DFT results

In3AsSb2(010) slab in Imm2, 6.8 Å thick film | DFT-HSE06 | CBM depth below vacuum 4.3 eV
ordered Hf0.25Zr0.75O2 in P-4m2, neutral missing Zr atom (v(Zr)) (site 1 of 2), 48-atom supercell | DFT-PBEsol | M_tot per cell 4.001 μB | largest local magnetic moment (spin contribution) 0.537 μB
Sb2Te3(010) slab in Immm, 12.5 Å thick film | PBE+D3(BJ) (remark: doubtful: it includes the strain energy of another functional's geometry) | surface energy per unit area 0.5 J/m2
B3N2P in Cm, neutral missing N atom (v(N)) (site 3 of 4), 36-atom supercell, referenced to the pure elements | DFT-PBE (remark: doubtful: it includes the strain energy of another functional's geometry) | formation enthalpy 2.6 eV
HfTiZr3N5 in Imm2 | revPBE | average volume per atom 12 Å^3/atom
BaMg2Bi2 in P-3m1, neutral F interstitial (F(i)), in-plane strain: +1.5% biaxial, plane: (0001), cell size: 30 atoms, μi = μi(pure element) | SevenNet-l3i5 (machine-learned potential) | formation enthalpy -4.1 eV
ordered Ga0.4Al0.6P0.4As0.6 in Imm2 | PBE+D3(BJ) (remark: doubtful) | conduction-band effective mass 0.38 m₀
metacinnabar (HgS), (110) facet, 18.7 Å thick film | DFT-HSE06 | calculated E_gap 1.0 eV [expt.: HgS (F-43m): optical gap 0.54 eV (film, absorption edge from transmission and reflection)]
ordered NaTa0.5Nb0.5O3 in P4/m | DFT-PBEsol (remark: doubtful) | hole conductivity effective mass (directional harmonic mean) 1.626 m₀
ordered Ge0.625Si0.375 in P3m1 | DFT-HSE06 | calculated largest energy gap near the Fermi level 0.898 eV | calculated HOMO-LUMO energy gap ΔEHL 0.898 eV
ordered Ta0.25Nb0.75AsP in Cm | DFT-PBEsol | density 7.340 g/cc | mean nearest-neighbour distance 2.514 Å | unit-cell edge length a 9.096 Å | b lattice parameter 3.308 Å | unit-cell parameter c 13.38 Å | conventional unit cell angle β 96.98 degrees
InSb, slab model of the (10-10) surface, ~12 Å thick, outermost Sb replaced by P | rVV10 | calculated direct band gap 0.313 eV
fct FePt(101) slab, 8.7 Å thick film | DFT-PBE (remark: doubtful: it includes the strain energy of another functional's geometry) | surface energy per unit area 1.9 J/m2
3R-MoSe2 in R3m | HSE06@PBE | calculated direct band gap 1.963 eV [expt.: MoSe2 (P63/mmc): smallest direct gap 1.47 eV (single crystal, optical absorption)]
beta-GaAlO3(100) slab in C2/m, 17.9 Å thick film | DFT (LDA) (remark: doubtful: it includes the strain energy of another functional's geometry) | surface energy per unit area 0.8 J/m2
hexagonal ZnTe(10-10) slab in P63mc, 3.7 Å thick film | DFT-PBEsol | VBM depth below vacuum 5.4 eV [expt.: ZnTe (phase not stated): ionisation energy 5.76 eV (photothreshold)]
Ir3Te2Se4 in Cm | DFT-PBEsol | formation energy from the elements -0.3 eV per atom
Se in P3121 | PBE+D3(BJ) | unit-cell edge length a 4.059 Å | unit-cell parameter c 5.130 Å [expt.: a = 4.364 Å (300 K)]
AgCuAl in Imm2, neutral Cu vacancy, 27-atom cell, from the pure elements | PET-OMat-S (machine-learned potential) (remark: doubtful) | formation enthalpy 0.4 eV
MgMnS2 in Cm | DFT-PBE (remark: not the ground state) | largest local magnetic moment (spin contribution) 4.208 μB
ordered Hg0.5Zn0.5O in P3m1, P at the O position (P(O)) (4-fold site), 1-in-18 replacement | MACE-MPA-0 (machine-learned potential) | energy of substitution 2.3 eV
KNaTe(001) slab in Pnma, 18.8 Å thick film | MS2 | VBM depth below vacuum 3.7 eV
hcp Rh(11-20) slab in P63/mmc, 5.5 Å thick film | rev-vdW-DF2 | E_vac − EF 4.5 eV [expt.: Rh (fcc, Fm-3m): work function 4.98 eV (298 K)]
HfTiNO in R3m | MACE-MPA-0 (machine-learned potential) | c44 83.88 GPa | Poisson's ratio νH in the Hill approximation 0.332
ordered InSb0.5P0.5 in P-4m2 | PET-MAD-S 1.6 (machine-learned potential) | average volume per atom 30 Å^3/atom
HfSnSe4 in P2/m | revPBE | near-Fermi-level density of states (DOS, window half-width ≈ 0.2 eV) 0.213 states/eV per atom
PbSb2O6-type SrSb2O6 | SevenNet-l3i5 (machine-learned potential) | shear modulus (VRH average) 44.37 GPa | VRH Young's modulus 114.2 GPa | c11 207.8 GPa | c12 95.83 GPa | c13 45.05 GPa | c33 97.87 GPa
α-Ti(10-10) slab, 12.7 Å thick film | DFT-PBE | surface energy per unit area 2.0 J/m2 [expt.: Ti (P63/mmc): mean surface energy 1.7 J/m²]
Sr2ZrSnO6 in I4/m | DFT-PBE | direction-averaged optical dielectric constant 4.343
CrFe4 in C2/m | DFT-PBEsol | magnetic moment 1.6 μB per atom
ordered GaTe0.5Se0.5, neutral antisite Se on the Te sublattice (Se(Te)) in a sheet, 36-atom supercell, referenced to the pure elements | PET-MAD-S 1.6 (machine-learned potential) | formation enthalpy -0.6 eV
InBPSb in R3m, neutral missing P atom (v(P)), 28-atom supercell | PW91 | M_tot per cell 1 μB | largest local magnetic moment (spin contribution) 0.461 μB